Computed values

We ran HSE06 on BiCs4Sb3N4 [#8] (remark: doubtful: it relaxed to a cell whose proportions differ from the given one's by over 8%) and found that its cell volume per atom is 41.6 Å³/atom.

When Sn2CdPbSb4 [#82] is calculated with PBEsol (remark: without LO-TO splitting), the highest phonon wavenumber at q = 0 (without LO–TO splitting) is 166 cm^-1.

When unstrained CsPbI3 (Pnma) is measured, the volume is 47.46 Å³/atom (295 K, diffraction). When γ-CsPbI3 [Pnma] (-0.5% biaxial strain in the (001) plane) is calculated with MACE-MPA-0 (machine-learned potential), the cell volume per atom is 48.4 Å³/atom.

We ran r2SCAN+D4 on HgLi2Br4 [#121] (P = 1 GPa) and found that its cell volume per atom is 26.9 Å³/atom.

We ran HSE06 on Co4Lu3LaSi4 [#107] and found that its ΔEf is -0.61 eV per atom.

We ran PBEsol on AgRbC2 [#123] and found that its ΔEf is 0.44 eV per atom.

When RuGe [Pm-3m] is calculated with WC, the cell volume per atom is 13.8 Å³/atom.

We ran r2SCAN+SOC on AgPdY2 [#123] ((110) plane strained biaxially by -1%) and found that its strain energy is 1.676 meV per atom and its avg. in-plane stress (+ = tension) is -1.213 GPa.

When unstrained SrCl2 (Fm-3m) is measured, the volume is 28.23 Å³/atom (diffraction). We ran PBEsol on fluorite-type SrCl2 [#225] ((111) plane strained biaxially by -2.4%) and found that its cell volume per atom is 27.1 Å³/atom.

We ran HSE06 on Ag2Ba2SeTeF2 [#99] (+3% biaxial (100) strain at constant perpendicular cell length) and found that its lowest zone-centre optic mode frequency (negative when imaginary) is 35.24 cm^-1.

When ZnCdSi2As4 [I-4] is calculated with PBEsol, the Debye temperature from elastic wave velocities is 324.3 K.

We ran r²SCAN on ZnAuLa2Si2 [#187] and found that its near-Fermi-level density of states (DOS, window half-width ≈ 0.2 eV) is 0.749 states/eV per atom, its polycrystalline shear modulus in the Voigt-Reuss-Hill approximation is 47.17 GPa, its E_Hill is 119.8 GPa, its C11 is 163.9 GPa, its C12 is 57.01 GPa and its C13 is 59.22 GPa.

When AuTa4 [#87] ((110) plane strained biaxially by +2%) is calculated with HISS, the computed band gap is 0.00 eV.

When PtTiSi [#216] ((110) plane strained biaxially by +1%) is calculated with HSE06, the computed band gap is 1.52 eV.

When TiBaP2O8 [#164] is calculated with PBEsol, the cell volume per atom is 14.0 Å³/atom.

When AlHg3La [#107] ((001) plane strained biaxially by +0.5%) is calculated with v2-sregTM, the near-Fermi-level density of states (DOS, window half-width ≈ 0.2 eV) is 0.422 states/eV per atom.

When Mn2Ca3O5 [#71] is calculated with rVV10, the near-Fermi-level density of states (DOS, window half-width ≈ 0.2 eV) is 0.162 states/eV per atom, the spin polarization near EF is -37.32 % and the largest on-site spin moment is 2.980 μB.

We ran PBEsol on Mn2LaGe2N [#65] ((001) plane strained biaxially by -2%) and found that its near-Fermi-level density of states (DOS, window half-width ≈ 0.4 eV) is 0.709 states/eV per atom, its Γ-point frequency of the computational cell's topmost phonon branch is 605.0 cm^-1, its largest on-site spin moment is 1.870 μB, its strain energy is 10.18 meV per atom and its avg. in-plane stress (+ = tension) is -5.580 GPa.

When Al2Zn2Sr [#123] is calculated with HSE06, the lowest zone-centre optic mode frequency (negative when imaginary) is 130.4 cm^-1.

We ran PBEsol+DMFT on NiCr4AgS8 [#216] and found that its highest long-lived on-site d-electron moment in the paramagnetic (PM) phase is 2.762 μB and its maximum instantaneous local moment of a d shell is 3.082 μB.

When SnHgCuNaSe4 [#82] ((110) plane strained biaxially by +2.4%) is calculated with r²SCAN, the strain energy is 7.537 meV per atom and the avg. in-plane stress (+ = tension) is 1.813 GPa.

When Bi2Mn2Sr [#164] is calculated with HISS (remark: not the ground state), the K0 is 40 GPa.

We ran MACE-MPA-0 (machine-learned potential) on Ca2SnS3 [P-3m1] and found that its ΔEf is -1.55 eV per atom.

When Al2CdS4 (I-4) is measured, the band gap is 4.2 eV (tetragonal, approximate). We ran WC on defect chalcopyrite Al2CdS4 [#82] and found that its computed Eg^dir is 2.741 eV.